PET-OMAD-S (machine-learned potential) run on TiTaAl2 (Cmmm) finished: bulk modulus = 131 GPa
HSEsol run on MoIr (P4/mmm), lattice parameters set to VIr values finished: lowest optical phonon at the zone centre (negative if imaginary) = 183.0 cm⁻¹
hybrid DFT (HSE06) run on Li2SiSe2S (Cc) finished: highest zone-centre vibration of the computed cell = 555.4 cm⁻¹, energy of mixing from Li2SiSe3 and Li2SiS3 in the Cc structure = -2.715 meV/atom
DFT (r2SCAN) run on Ir2CuAl (Fm-3m) finished: formation energy = -0.41 eV per atom
r²SCAN+SOC run on Na2AgTlBr5Cl (P1) finished: volume = 28.8 Å³ per atom
MS0 run on ThO2 (Fm-3m), -2.25% uniaxial strain along [111], other dimensions held finished: calculated band gap = 4.92 eV; vs measured: unstrained ThO2 (fluorite, Fm-3m): band gap = 6.0 eV
HISS+SOC run on Cd3Hg2S4Te (Imm2), -3% biaxial strain in the (100) plane finished: volume = 25.9 Å³ per atom
HSE06+BSE run on LaTaO4 (Cmc21), -3.6% (010) biaxial strain (remark: doubtful) finished: binding energy of the lowest direct exciton = 0.463 eV, energy of the lowest bright exciton = 4.988 eV, refractive index at 589 nm with excitons = 2.236
DFT-LDA run on Hf2N (I41/amd) finished: density of states within about 0.2 eV of the Fermi level = 0.427 states/eV per atom
SevenNet-0 (machine-learned potential) run on CsGeF3 (R3c) finished: lowest optical phonon at the zone centre (negative if imaginary) = 43.27 cm⁻¹
DFT (PBEsol) run on ordered Ta0.2Nb0.8 (I4/m) finished: elastic constant C33 = 270.3 GPa, elastic constant C44 = 27.54 GPa, Poisson's ratio (Hill average) = 0.402, longitudinal speed of sound in a polycrystal = 4.782 km/s, transverse speed of sound in a polycrystal = 1.933 km/s, elastic Debye temperature = 250.8 K; vs measured: Ta0.2Nb0.8 (alloy, Im-3m): Debye temperature = 257 K (calorimetric, low-temperature specific heat)
PET-OMat-S (machine-learned potential) run on CoAuSn4 (P4/mmm) finished: volume = 22.9 Å³ per atom
DFT (PBEsol) run on MgZrRhIn (F-43m) finished: density of states within about 0.2 eV of the Fermi level = 0.527 states/eV per atom, mean Fermi velocity = 3.659 10⁵ m/s, shear modulus (Hill average) = 29.97 GPa, Young's modulus (Hill average) = 82.85 GPa, elastic constant C11 = 135.5 GPa, elastic constant C12 = 108.2 GPa
DFT (PBEsol) run on Ag2CdSe4 (I41/a) finished: formation energy = -0.06 eV per atom
DFT (PBEsol) run on HfZr2WN4 (Pmm2) finished: formation energy = -1.44 eV per atom
DFT-LDA run on Sr4P2ClBr (P2/m) (remark: doubtful) finished: electron effective mass = 0.41 electron masses